Simulation summary

tetragonal Ca2ScPt4Al3 intermetallic in #115 by r2SCAN -> g(EF) 0.55 per eV per atom
CaAg6Sn6 in Immm by r2SCAN -> computed VBM–CBM gap 0.00 eV
tetragonal CaLaIn2 intermetallic in #139 by r2SCAN -> interband ε2 at 0.5 eV 47, interband ε2 at 0.75 eV 30, interband ε2 at 1 eV 46, interband ε2 at 1.25 eV 27, interband ε2 at 1.5 eV 25, interband ε2 at 2 eV 18
C10H22Cl4N2Pt in P21/c by HSE06 -> computed VBM–CBM gap 3.92 eV
monoclinic Cd2TeO5 in #15 by HSE06 -> computed smallest direct band-gap energy Eg,dir 2.25 eV, computed fundamental gap including spin–orbit effects 2.25 eV, computed direct gap Eg,dir with spin-orbit coupling included 2.25 eV
hexagonal TaMoGaC (tantalum molybdenum gallium carbide) in #187 by r2SCAN -> ρλ along the worst axis 42.1 ×10⁻¹⁶ Ω m²
orthorhombic NdLa3O4Se3 in #38 by r2SCAN shifted to the HSE06 gap -> static index of refraction (electronic only) 2.61, electronic dielectric constant 6.82, index of refraction at 589 nm 3.17, Δn (long-wavelength limit) 0.958, refractive-index anisotropy at 589 nm 2.044, direct-transition absorption onset at α = 1 × 10⁴ cm⁻¹ 2.34 eV
tetragonal Ba2IrPtGe (barium iridium platinum germanide) in #129 by r2SCAN -> perceptual lightness L* 66, CIELAB a* (+ red, − green) 1, b* value 0.00, C* (CIELAB color) 1
MgCu2Ga3 in Immm by r2SCAN -> unscreened Drude plasma energy 6.09 eV, smallest eigenvalue of the unscreened plasma frequency tensor 5.21 eV, lowest plasmon energy 14.34 eV, −ε′/ε″ (633 nm) 0.90, opaque-surface solar absorptance α_sol 24 %, luminous transmittance T_lum for a 10 nm thin film 15 %
orthorhombic BaSr2SnO5 (barium strontium tin oxide) in #71 by r2SCAN -> slope of Eg versus pressure 58.4 meV/GPa, computed volumetric deformation potential of the energy gap -6.36 eV, computed volume deformation potential of the minimum direct band gap -6.61 eV, bulk modulus of elasticity 109 GPa
orthorhombic YRh2Al5 intermetallic in #71 by r2SCAN -> perceptual lightness L* 79, CIELAB a* (+ red, − green) -1, b* value 1, C* (CIELAB color) 1
Mg4IrPdIn2 in P-6m2 by r2SCAN -> stiffness matrix element C11 149 GPa, stiffness matrix element C12 98.6 GPa, stiffness matrix element C13 38.8 GPa, stiffness matrix element C33 126 GPa, stiffness matrix element C44 22.0 GPa
rhombohedral LaPdAgZn intermetallic in #160 by r2SCAN -> Drude plasma frequency 4.61 eV, Fermi velocity vF (rms) 5.69 ×10⁵ m/s, figure of merit ρ0λ 14.6 ×10⁻¹⁶ Ω m², smallest intraband plasma frequency 3.14 eV, highest plasma frequency ωp in any direction 5.19 eV, ρ0λ along the best axis 12.0 ×10⁻¹⁶ Ω m²
orthorhombic BiGaO3 (bismuth gallium oxide) in #26 by r2SCAN -> E_hull 42 meV/atom, energy of cohesion 4.39 eV atom⁻¹, crystallographic density Dx 8.44 g/cm³, spin-orbit-corrected formation energy per atom -1.567 eV atom⁻¹
SrRu2Zn2B in P4/mmm by r2SCAN -> magnetic moment 0.09 μB/atom
monoclinic Ra2CmF8 in #12 by r2SCAN shifted to the HSE06 gap -> b-axis refractive index at 589 nm 1.76, principal refractive index at 589 nm (axis inclined 3° to c) 1.77, n(589 nm) nearly ⊥ bc 1.85
orthorhombic LiCu6Al6 intermetallic in #71 by r2SCAN -> electric field gradient (EFG) Vzz at lithium nuclei 0.01 ×10²¹ V/m²
triclinic CdN4H10S2O8 in #2 by r2SCAN+rVV10 -> NN N–H separation 1.02 Å, NN S–O separation 1.48 Å, NN Cd–O separation 2.30 Å
monoclinic Tl2PtRh2Se6 (thallium platinum rhodium selenide) in #12 by r2SCAN+rVV10 -> electron occupation of the 6s subshell per thallium atom 1.8, mean energy of the filled thallium 6s states measured from the valence band edge -5.53 eV, electron occupation of the 6p subshell per thallium atom 1.0, electron occupation of the 5d subshell per platinum atom 8.5, mean energy of the filled platinum 5d states measured from the valence band edge -4.15 eV, electron occupation of the 4d subshell per rhodium atom 8.0
monoclinic CaCuCrTe3 (calcium copper chromium telluride) in #11 by r2SCAN+rVV10 -> bulk/shear modulus ratio 2.04, longitudinal speed of sound 3.62 km s⁻¹, speed of sound (transverse waves) 1.97 km s⁻¹, Debye-averaged speed of sound 2.20 km s⁻¹, T_Debye 224 K, minimum phonon thermal conductivity 0.49 W/(m K)
tetragonal Sc2TiZnC (scandium titanium zinc carbide) in #123 by r2SCAN -> TCW 26 K
tetragonal PdPt12Cu3 intermetallic in #123 by r2SCAN -> C_abs/V of a small sphere in water (400–700 nm) 13 μm²/μm³, C_abs/V of a small sphere in water (700–1350 nm) 2.2 μm²/μm³
orthorhombic SrAgAl4 intermetallic in #63 by r2SCAN -> real part of the dielectric constant at a wavelength of 633 nm -14, imaginary relative permittivity (2nk) at 633 nm 32
tetragonal TiCo3Ir2Al2 intermetallic in #115 by r2SCAN -> electron occupation of the 3p subshell per aluminum atom 2.5, normalized first moment of the occupied Al 3p projected density of states about EF -4.23 eV
beta-SrCN2 in R-3m by r2SCAN -> mean atomic volume 17.2 Å³/atom [measured: volume 17.12 Å³/atom (293 K, diffraction)]
cubic YRh2Ga intermetallic in #225 by r2SCAN -> G 52.8 GPa, Young's modulus 142 GPa, Poisson's ratio (μ) 0.34, crystallographic density Dx 9.19 g/cm³, bulk modulus of elasticity 152 GPa, Ranganathan–Ostoja-Starzewski anisotropy index 0.08
tetragonal Pt5CuAg2 intermetallic in #139 by r2SCAN -> mean imaginary dielectric constant ε₂ due to interband transitions at wavelengths of 800 to 2500 nm 69
monoclinic BaLa2IrO8 in #10 by r2SCAN -> stiffness matrix element C44 48.0 GPa, stiffness matrix element C55 65.0 GPa, stiffness matrix element C66 39.9 GPa, stiffness matrix element C15 -4.6 GPa, stiffness matrix element C25 -10.2 GPa, stiffness matrix element C35 -0.3 GPa
Rh3Sn in P63/mmc by r2SCAN -> perceptual lightness L* 83, CIELAB a* (+ red, − green) 1, b* value 3, C* (CIELAB color) 3
cubic Mn2MoAl intermetallic in #225 by r2SCAN -> Fermi-level DOS projected onto Mn 3d orbitals (per eV per Mn atom) 0.38, Fermi-level DOS projected onto Mo 4d orbitals (per eV per Mo atom) 0.44, Fermi-level DOS projected onto Al 3p orbitals (per eV per Al atom) 0.17
hexagonal Nd2Tl intermetallic in #194 by r2SCAN -> formation energy per atom -0.40 eV atom⁻¹
orthorhombic Cu3Co9O16 (copper cobalt oxide) in #21 by r2SCAN+U -> electron DOS mass mde 16 m0, 300 K effective density of conduction-band states NC 1.6e+21 cm^-3, energy separation to the next conduction band of the same spin 0.01 eV, effective hole mass 6.7 m0, mh* (DOS) 9.8 m0, valence band effective density of states Nv at 300 K 7.7e+20 cm^-3